Simulation summary

Crystal & Space group & Case & experiment & Method & Remark & Result \\
\hline
TiCuGdLaO$_{6}$ & P2$_{1}$ & - & - & HSE06 & without LO-TO splitting & highest phonon wavenumber at q = 0 (without LO–TO splitting) 767 cm⁻¹ \\
BaMg2Si2O7 & Cmcm & - & - & r2SCAN & - & bulk elastic modulus 89 GPa \\
Cu$_{2}$SrGe$_{2}$ & I4/mmm & - & - & r2SCAN+rVV10 & - & mean atomic volume 18.2 Å³ per atom \\
NaBe2AlO4 & R-3m & - & - & r2SCAN & - & heat of formation -2.83 eV/atom \\
SnAu$_{2}$RaS$_{4}$ & I222 & - & - & r2SCAN & - & total magnetic moment per atom 0.00 μB per atom \\
LiMgAsS4 & I-4 & - & - & HSE06 & - & calculated smallest direct gap 3.45 eV \\
V$_{2}$Ti$_{2}$BeMgO$_{8}$ & C222$_{1}$ & - & - & r2SCAN+U & - & volumetric mass density 4.29 g/cc \\
LuAu3Ga2O6 & P63/mcm & - & - & HSE06 & - & calculated smallest direct gap 1.77 eV; calculated SOC-corrected band gap 1.67 eV \\
Ge$_{4}$WO$_{11}$ & P$\bar{1}$ & - & - & r2SCAN & - & volumetric mass density 6.91 g/cc; energy relative to competing phases 44 meV/atom; cohesion energy 5.32 eV/atom \\
TiN$_{3}$ & P4/nmm & - & - & r2SCAN & - & ω$_{max}$(Γ) without LO-TO splitting 2295 cm⁻¹; lowest optic-mode frequency ω$_{opt}$,min 72 cm⁻¹; root mean square phonon frequency ω$_{rms}$ 725 cm⁻¹ \\
Pr2MgNiO6 & P21/c & - & - & PBEsol & 4f moments left out & total magnetic moment per atom 0.00 μB per atom \\
MgCo2O4 & Fd-3m & temperature: 300 & - & Boltzmann equation in PET-MAD, on a structure that the potential relaxed and DFT didn't & - & wave-like tunneling fraction of κ$_{L}$ at room temperature from the Boltzmann transport equation with a machine learning potential 1.49 %; τ$_{4ph}$⁻¹/τ$_{tot}$⁻¹ for heat-carrying phonons at room temperature (machine-learned potential, Boltzmann equation) 1.8 %; phonon mean free path at 50% cumulative lattice thermal conductivity at room temperature (BTE, machine-learning potential) 203.5 nm; phonon thermal conductivity along a at room temperature from the BTE with MLIP force constants 73.82 W m⁻¹ K⁻¹; b-axis lattice thermal conductivity at room temperature (machine-learned interatomic potential, phonon BTE) 73.82 W m⁻¹ K⁻¹; lattice contribution to the c-axis thermal conductivity at room temperature from Boltzmann transport theory with a machine learning potential (MLP) 73.82 W m⁻¹ K⁻¹ \\
Mg$_{6}$Li$_{8}$Rb$_{5}$H$_{8}$F$_{17}$ & Amm2 & - & - & the Bethe-Salpeter equation (on r2SCAN's bands) & - & BSE binding energy of the lowest singlet exciton 1.134 eV; singlet–triplet exchange splitting of the lowest exciton 1386.7 meV; oscillator strength of the first bright exciton along its strongest polarization direction 18.0 per nm³; first bright exciton's total oscillator strength 5.99 per nm³; offset above S$_{1}$ of the lowest singlet exciton that is not optically dark 0.000 meV; energy separation from S$_{1}$ to the first bright excitonic state 0.000 meV \\
Cs$_{3}$AsTe$_{3}$ & C2/c & (101)-oriented surface & - & r2SCAN+rVV10 & - & surface energy 0.26 J/m2 \\
Au$_{2}$Pd$_{5}$Ti & P4/mmm & - & - & r2SCAN & - & calculated VBM–CBM gap 0.00 eV \\
RhAsSe & P2$_{1}$3 & gap: G0W0, wavelength: 365, period: 100, width: 30, height: 150 & - & r2SCAN+rVV10 with the gap of G0W0 from r2SCAN, with independent particles & - & optical constant n of the film at a wavelength of 365 nm 3.90; k$_{film}$(365 nm) 2.97 \\
WO$_{5}$Se & P2$_{1}$/m & - & - & r2SCAN+D4 & - & static dielectric constant 18.8 \\
Pb$_{3}$O$_{4}$ & Pbam & - & Pb3O4 (P42/mbc): volume = 18.20 Å³/atom (293 K, diffraction) & r2SCAN & - & mean atomic volume 17.0 Å³ per atom \\
TiAlSbO$_{6}$ & P4$_{2}$nm & - & - & r2SCAN & - & mean atomic volume 10.3 Å³ per atom \\
ZnCdSeS & P3m1 & - & Cd0.5Zn0.5S0.5Se0.5 (wurtzite, P63mc): band gap = 2.45 eV (film, 300 K, optical transmission) & HSE06 & - & calculated smallest direct gap 2.29 eV \\
Mo2Si2O7 & C2/m & transition: Néel & - & HSE06 fit to orders & - & θ$_{CW}$ (HSE06, fit to magnetic configurations) -157 K \\
ordered Cs$_{0.75}$K$_{0.25}$Se & Immm & (112)-oriented surface & - & r2SCAN+rVV10 & - & surface energy 0.24 J/m2 \\
BiBaCs & Pnma & - & - & r2SCAN & - & electronic contribution to the dielectric constant from r2SCAN 6.82 \\
BiGa & P4/nmm & - & - & r2SCAN+rVV10 & - & hyperbolic window width ΔE 0.00 eV; chroma C* 11; L* 80; a* 1; colour coordinate b* -11; minimum principal-axis plasma energy ħω_p,min 3.16 eV \\